Computed values

With SevenNet-l3i5 (machine-learned potential), we obtain for MnPdNi (C2/m, #12) (under 5 GPa) (remark: doubtful: it relaxed to a cell whose proportions differ from the given one's by over 8%) a cell volume per atom of 12.6 A^3/atom.
Calculations on Zr3Ir2RhGa3 (P-62m, #189) with r2SCAN+SOC yield an enthalpy of formation of -0.94 eV per atom.
Calculations on Pb4ZnSeTe4 (Cm, #8) with r²SCAN yield a me* of 0.29 m0.
Calculations on Fe5Co3NiPd (Cm, #8) with EAM (force field) yield a cell volume per atom of 11.8 A^3/atom.
With SevenNet-l3i5 (machine-learned potential), we obtain for CdRh2Se4 (C2/m, #12) (remark: without LO-TO splitting) a highest Γ-point phonon frequency of 208 cm^-1.
With AM05+SOC, we obtain for CuAl2-type FeGe2 a density of states within about 0.2 eV of the Fermi energy of 0.519 states/eV per atom, a highest spin magnetic moment among all atomic sites of 1.172 Bohr magnetons and a largest orbital moment magnitude on any atom of 0.037 Bohr magnetons. Experiment gives it an ordered moment of 1 μB (for Fe, 4.2 K, approximate).
Calculations on RuNi3SiGe (P-6m2, #187) with HSE06 (remark: doubtful: it includes the strain energy of another functional's geometry) yield an enthalpy of formation of -0.30 eV per atom.
Calculations on γ′-Co4N ([001] axis strained by +2%, remaining dimensions unchanged) with PBEsol yield a density of states within about 0.2 eV of the Fermi energy of 1.357 states/eV per atom, a spin polarization near EF of -79.53 %, a highest spin magnetic moment among all atomic sites of 1.910 Bohr magnetons, a magnetocrystalline anisotropy per atom (positive favours an easy axis over an easy plane) of -0.009 meV per atom, a K_MCA (> 0 for an easy axis) of -0.136 MJ/m³ and a M_orb for the most magnetic atomic species of 0.066 Bohr magnetons. In the lab, Co4N (Pm-3m) shows an ordered moment of 1.43 μB (film, for Co, 300 K, XMCD).
Calculations on AuGaSTe (P3m1, #156) with LDA yield a density of states within about 0.2 eV of the Fermi energy of 0.387 states/eV per atom.
With r²SCAN, we obtain for Pb2ZrSnO6 (Pmm2, #25) a me* of 0.35 m0.
With SCAN, we obtain for CsBiF4 (C2, #5) (remark: doubtful: it includes the strain energy of another functional's geometry) an enthalpy of formation of -2.67 eV per atom.
With r²SCAN, we obtain for Al6BAs7 (R3m) (+2.25% biaxial strain in the (0001) plane) a calculated E_gap of 0.45 eV.